Simulation summary

* ZrRb2S2F2 in C2/m, No. 12, start: r²SCAN: G0W0@r²SCAN G0W0-corrected r2SCAN minimum direct band gap 3.64 eV, ΔE_g (direct minus fundamental, G0W0 from r²SCAN) 0.03 eV
* Ca2CdP2 (calcium cadmium phosphide) in Cmc21, No. 36: G0W0@r²SCAN G0W0-corrected r2SCAN minimum direct band gap 2.31 eV, ΔE_g (direct minus fundamental, G0W0 from r²SCAN) 0.00 eV [measured: optical gap 1.98 eV (at an unstated temperature, by optical measurements)]
* Na2TeO3 in Cm, No. 8: G0W0@r²SCAN G0W0-corrected r2SCAN minimum direct band gap 5.47 eV, ΔE_g (direct minus fundamental, G0W0 from r²SCAN) 0.42 eV
* half-Heusler TiPtGe in F-43m: G0W0@r²SCAN G0W0-corrected r2SCAN minimum direct band gap 2.06 eV, ΔE_g (direct minus fundamental, G0W0 from r²SCAN) 0.86 eV
* LiCaYN2 (lithium calcium yttrium nitride) in P3m1, No. 156: G0W0@r²SCAN G0W0-corrected r2SCAN minimum direct band gap 3.82 eV, ΔE_g (direct minus fundamental, G0W0 from r²SCAN) 0.05 eV
* CaGeP2S6 in P21, No. 4, start: r²SCAN: G0W0@r²SCAN G0W0-corrected r2SCAN minimum direct band gap 3.49 eV, ΔE_g (direct minus fundamental, G0W0 from r²SCAN) 0.08 eV
* ZnLaSbO in P4/nmm, No. 129: G0W0@r²SCAN G0W0-corrected r2SCAN minimum direct band gap 0.79 eV, ΔE_g (direct minus fundamental, G0W0 from r²SCAN) 0.00 eV
* Li2BaSnSe4 (lithium barium tin selenide) in I-42m, No. 121: G0W0@r²SCAN G0W0-corrected r2SCAN minimum direct band gap 3.30 eV, ΔE_g (direct minus fundamental, G0W0 from r²SCAN) 0.00 eV [measured: band gap 2.18 eV (tetragonal)]
* RbSeO2F in Cm, No. 8: G0W0@r²SCAN G0W0-corrected r2SCAN minimum direct band gap 5.61 eV, ΔE_g (direct minus fundamental, G0W0 from r²SCAN) 0.00 eV
* PtPdSeBr2 in Cm, No. 8, start: r²SCAN: G0W0@r²SCAN G0W0-corrected r2SCAN minimum direct band gap 1.66 eV, ΔE_g (direct minus fundamental, G0W0 from r²SCAN) 0.26 eV
* Ba2HfS4 (barium hafnium sulfide) in I4/mmm, No. 139, start: r²SCAN: G0W0@r²SCAN G0W0-corrected r2SCAN minimum direct band gap 2.27 eV, ΔE_g (direct minus fundamental, G0W0 from r²SCAN) 0.16 eV
* zinc-blende GaP in F-43m: G0W0@r²SCAN G0W0-corrected r2SCAN minimum direct band gap 2.88 eV, ΔE_g (direct minus fundamental, G0W0 from r²SCAN) 0.46 eV [measured: smallest direct gap 2.88 eV]
* ordered K0.5Na0.5H in R-3m, No. 166, start: r²SCAN: G0W0@r²SCAN G0W0-corrected r2SCAN minimum direct band gap 6.49 eV, ΔE_g (direct minus fundamental, G0W0 from r²SCAN) 0.28 eV
* CaIn3P3 (calcium indium phosphide) in P3m1, No. 156, start: r²SCAN: G0W0@r²SCAN G0W0-corrected r2SCAN minimum direct band gap 1.32 eV, ΔE_g (direct minus fundamental, G0W0 from r²SCAN) 0.00 eV
* Cd2SiS4 in I-42m, No. 121, start: r²SCAN: G0W0@r²SCAN G0W0-corrected r2SCAN minimum direct band gap 4.10 eV, ΔE_g (direct minus fundamental, G0W0 from r²SCAN) 0.45 eV
* RbB5C in P4/nmm: G0W0@r²SCAN G0W0-corrected r2SCAN minimum direct band gap 2.10 eV, ΔE_g (direct minus fundamental, G0W0 from r²SCAN) 0.02 eV
* ordered In0.5Ga1.5Se3 in P1, No. 1: G0W0@r²SCAN G0W0-corrected r2SCAN minimum direct band gap 2.24 eV, ΔE_g (direct minus fundamental, G0W0 from r²SCAN) 0.00 eV
* Mg2ScNbO6 in R3, start: r²SCAN: G0W0@r²SCAN G0W0-corrected r2SCAN minimum direct band gap 6.22 eV, ΔE_g (direct minus fundamental, G0W0 from r²SCAN) 0.13 eV
* NaGeNbO5 in Cc, No. 9: G0W0@r²SCAN G0W0-corrected r2SCAN minimum direct band gap 5.42 eV, ΔE_g (direct minus fundamental, G0W0 from r²SCAN) 0.00 eV
* TlSbO3 in P-31c, No. 163, start: r²SCAN: G0W0@r²SCAN G0W0-corrected r2SCAN minimum direct band gap 4.17 eV, ΔE_g (direct minus fundamental, G0W0 from r²SCAN) 0.00 eV
* PtSiS in P213, No. 198: G0W0@r²SCAN G0W0-corrected r2SCAN minimum direct band gap 2.21 eV, ΔE_g (direct minus fundamental, G0W0 from r²SCAN) 0.24 eV
* ZnLa2O2Te2 in P-4m2, No. 115: G0W0@r²SCAN G0W0-corrected r2SCAN minimum direct band gap 3.53 eV, ΔE_g (direct minus fundamental, G0W0 from r²SCAN) 0.59 eV
* ordered SrHf0.5Zr0.5O3 in P21/m, No. 11: G0W0@r²SCAN G0W0-corrected r2SCAN minimum direct band gap 6.22 eV, ΔE_g (direct minus fundamental, G0W0 from r²SCAN) 0.05 eV
* HgCdSiTe4 in Pc: G0W0@r²SCAN G0W0-corrected r2SCAN minimum direct band gap 1.92 eV, ΔE_g (direct minus fundamental, G0W0 from r²SCAN) 0.00 eV